DFT results

* Ga3AlO6 (space group R3), +1.2% uniaxial strain along [1-100]: MACE-MPA-0+D3(BJ) (machine-learned potential) volume 10 Å³/atom
* Fe₂Li₂PAs (space group P4mm, no. 99), -0.75% uniaxial strain along [001]: SevenNet-0 (machine-learned potential) volume 14 Å³/atom
* dihafnium sulfide (Hf₂S) (space group P6₃/mmc, no. 194), +0.75% biaxial strain in the (11-20) plane: DFT-PBE volume 20 Å³/atom
* TiBrCl (space group P4/nmm, no. 129): SevenNet-l3i5 (machine-learned potential) volume 23 Å³/atom
* NbW2CN2 (space group P-6m2): DFT-r2SCAN volume 11 Å³/atom
* layered lithium nickelate (space group R-3m, no. 166): DFT-PBEsol volume 8 Å³/atom
* In₃Sc₄N₇ (space group R-3m, no. 166), R-3m order with 29% unlike pairs: DFT-PBE volume 12 Å³/atom
* Cd₅Mg₃Te₈ (space group Pm, no. 6): DFT-PBE volume 36 Å³/atom
* Ge₃SiO₈ (space group C2/m, no. 12), -0.8% uniaxial strain along [100]: DFT-PBEsol volume 9 Å³/atom
* SnGeTe₂ (space group Cm, no. 8): DFT-PBE volume 32 Å³/atom
* NiPtCo₂Fe₂ (space group Amm2, no. 38): MACE-MPA-0 (machine-learned potential) volume 12 Å³/atom
* iridium dioxide (IrO₂) (space group Pa-3, no. 205): MACE-MPA-0 (machine-learned potential) volume 10 Å³/atom [expt.: IrO2 (P42/mnm): volume 10.68 Å³/atom (diffraction)]
* Ni4SiHf3 (space group Pm): PET-OMat-S (machine-learned potential) volume 15 Å³/atom
* manganese(II) selenide (MnSe) (space group P6₃/mmc, no. 194), +1.2% biaxial strain in the (11-20) plane: MACE-MPA-0 (machine-learned potential) (remark: not the ground state) volume 20 Å³/atom [expt.: unstrained MnSe (P63mc): volume 24.70 Å³/atom (diffraction)]
* CsLu2CAs (space group P4mm): DFT-PBEsol volume 32 Å³/atom
* NaAsF₄ (space group R-3m, no. 166): PET-MAD-S 1.6 (machine-learned potential) volume 13 Å³/atom
* 9R Li (space group R-3m), +1% uniaxial strain along [0001]: DFT-PBEsol volume 20 Å³/atom [expt.: unstrained Li (R-3m): volume 21.06 Å³/atom (20 K, diffraction)]
* cubic perovskite monostrontium ruthenate, at 12 GPa: DFT-PBEsol (remark: not the ground state; doubtful) volume 11 Å³/atom [expt.: SrRuO3 (Pnma) at ambient pressure: volume 12.08 Å³/atom (diffraction)]
* HInO2 (space group Pmn21), at 10 GPa: DFT-PBE volume 10 Å³/atom [expt.: HInO2 (Pmn21) at ambient pressure: volume 9.80 Å³/atom (diffraction)]
* VTiZr₂Si₄ (space group Pmm2, no. 25), at 9 GPa: DFT-PBEsol volume 15 Å³/atom
* copper indium selenide (CuInSe₂) (space group P-4m2, no. 115): DFT-r2SCAN volume 25 Å³/atom [expt.: CuInSe2 (I-42d): volume 24.29 Å³/atom (diffraction)]
* W2Ni (space group Fm-3m): SevenNet-l3i5 (machine-learned potential) volume 16 Å³/atom
* ZnCd₅Te₆ (space group R3, no. 146): PET-MAD-S 1.6+D3(BJ) (machine-learned potential) volume 33 Å³/atom
* Zn₅CdS₅Se (space group P3m1, no. 156): Stillinger-Weber (force field) volume 21 Å³/atom